[r²SCAN+rVV10] L21 GaVCo2: atomic volume = 11.6 Å^3/atom; vs experiment: volume = 12.08 Å³/atom (diffraction)
[rVV10] alpha-AgGaO2 [R-3m]: single-crystal elastic constant C33 = 386 GPa, single-crystal elastic constant C44 = 15.6 GPa, single-crystal elastic constant C66 = 69.7 GPa
[r²SCAN0] α-CsCl: theoretical band gap = 7.72 eV; vs experiment: band gap = 8.2 eV
[HSE06+D3] TiOBr [Pmmn]: cell parameter a = 3.464 angstrom, b lattice parameter = 3.749 angstrom, c-axis length = 8.349 angstrom; vs experiment: a = 3.485 Å (short in-plane axis, on the paper's own axes)
[PBEsol] CuBiOSe [P4/nmm]: atomic volume = 16.9 Å^3/atom
[LDA] C [Fd-3m]: bulk modulus K = 468 GPa; vs experiment: bulk modulus = 443 GPa (diamond)
[PBEsol] SnSr2S3F2 [Pnma]: atomic volume = 20.4 Å^3/atom; vs experiment: volume = 20.79 Å³/atom (diffraction)
[vdW-DF-cx] VCo3 [P63/mmc]: atomic volume = 10.5 Å^3/atom; vs experiment: VCo3 (P6/mmm): volume = 11.21 Å³/atom (diffraction)
[r²SCAN+D4] Al2NiY [Cmcm]: cell parameter a = 4.022 angstrom, b lattice parameter = 10.248 angstrom, c-axis length = 6.814 angstrom
[PBE+D3] Co2Al5 [P63/mmc]: magnetization M = 0.00 μB per atom
[optB88-vdW] rock-salt SrTe: enthalpy of formation = -1.86 eV per atom
[PBE] HgIn2Se4 [I-4]: cell parameter a = 6.015 angstrom, c-axis length = 11.805 angstrom; vs experiment: a = 5.76, c = 11.8 Å
[revPBE+D3] CrSi [P2_13]: cell parameter a = 4.513 angstrom; vs experiment: a = 4.629 Å (B20 (FeSi type), X-ray diffraction)
[vdW-DF3-opt2] Bi2Ge3O9 [P6_3/m]: modulus of elasticity in shear (isotropic) = 31.9 GPa, Young's modulus (isotropic average) = 79.6 GPa, ν (polycrystalline) = 0.246, single-crystal elastic constant C11 = 107 GPa, single-crystal elastic constant C12 = 22.0 GPa, single-crystal elastic constant C13 = 33.6 GPa
[LDA] zinc-blende AlP [F-43m]: modulus of elasticity in shear (isotropic) = 47.2 GPa, Young's modulus (isotropic average) = 121 GPa, ν (polycrystalline) = 0.277, single-crystal elastic constant C11 = 132 GPa, single-crystal elastic constant C12 = 68.7 GPa, single-crystal elastic constant C13 = 68.7 GPa
[r²SCAN+rVV10] CrOCl [Pmmn]: atomic volume = 15.7 Å^3/atom
[HSE06+D3] auricupride (AuCu3): enthalpy of formation = -0.06 eV per atom; vs experiment: formation enthalpy = -0.074 eV/atom (320 K)
[PBE0] rutile ZnF2: high-frequency dielectric constant ε_∞ = 2.29
[PBE] Ni3S4 [Fd-3m]: cell parameter a = 9.458 angstrom; vs experiment: a = 9.48 Å
[LDA] Ca10Ge16B6O51 [Pba2]: enthalpy of formation = -2.58 eV per atom
[r²SCAN0] wurtzite ZnS [P63mc]: modulus of elasticity in shear (isotropic) = 35.7 GPa, Young's modulus (isotropic average) = 93.2 GPa, ν (polycrystalline) = 0.307, single-crystal elastic constant C11 = 131 GPa, single-crystal elastic constant C12 = 61.1 GPa, single-crystal elastic constant C13 = 47.3 GPa; vs experiment: shear modulus = 33.3 GPa (single crystal), Young's modulus = 87.3 GPa (single crystal), Poisson's ratio = 0.31 (single crystal), C11 = 131.2 GPa, C12 = 59 GPa (single crystal, ultrasonic), C13 = 50.9 GPa
[revTPSS] orthorhombic LaGaO3 [Pnma]: enthalpy of formation = -2.76 eV per atom
[PBEsol] Nb3Au [Pm-3n]: spin magnetic moment of Nb = 0.00 μB
[r²SCAN0] hcp Hf: cell parameter a = 3.217 angstrom, c-axis length = 5.067 angstrom; vs experiment: a = 3.195, c = 5.051 Å (α, hcp)